crystal	space group	case	observed	theory	result
Cs2Na10Pt14Cu8Zn	C2/m	-	-	r²SCAN	net magnetization 0.00 μB per atom
KInB2N2	P-3m1	-	-	r²SCAN	cell volume per atom 21.7 A^3/atom
cubic Cu4NaSb	F-43m	-	-	PBEsol	heat of formation 0.00 eV/atom
orthorhombic CuAc2CsTeSe3	Cmcm	-	-	r²SCAN+rVV10	cell volume per atom 33.9 A^3/atom
orthorhombic Si3O3N2	Cmc2_1	-	-	DD-r²SCANH	calculated bandgap 8.35 eV
Zr5InB8Sb	P3m1	-	-	r²SCAN+rVV10	cell volume per atom 12.9 A^3/atom
ZnTiN2	P21	-	-	the study of doping limits (r²SCAN+rVV10, against HSE06's band edges)	p-type doping limit above the VBM 1.40 eV; n-type Fermi-level pinning position below the conduction band edge 0.97 eV; lower of the two doping limits, each measured into the gap from its band edge 0.97 eV
trigonal BiSrSbO6	P312	-	-	HSE06	calculated bandgap 3.31 eV
tetragonal Hf3Y5N8	P4/mmm	-	-	r²SCAN	calculated bandgap 0.00 eV
tetragonal Ge3Si	I-42d	-	-	HSE06	calculated bandgap 1.06 eV
CaRh5P3	P4/nmm	-	-	r²SCAN	cell volume per atom 15.4 A^3/atom
CuV2O6	P-1	-	CuV2O6 (triclinic, P-1): ordered moment = 0.72 μB (for Cu, 0 K, powder neutron diffraction with NMR extrapolation)	r²SCAN+U+rVV10	maximum atomic magnetic moment μ_max 0.68 μ_B; saturation magnetization 0.00 T; energy by which FM order is favored over the best competing order -7 meV per magnetic atom
trigonal TiPb2Ba3O9	P-3m1	-	-	HSE06	cell volume per atom 14.5 A^3/atom
tetragonal Zn2Fe	P4/mmm	(111)-oriented surface	-	r²SCAN	surface energy per unit area 1.25 J m-2
monoclinic GdAs31Te16Se32	Cm	-	-	HSE06	calculated bandgap 1.04 eV
cubic LaBa3B24	Im-3m	-	-	r²SCAN	calculated bandgap 0.00 eV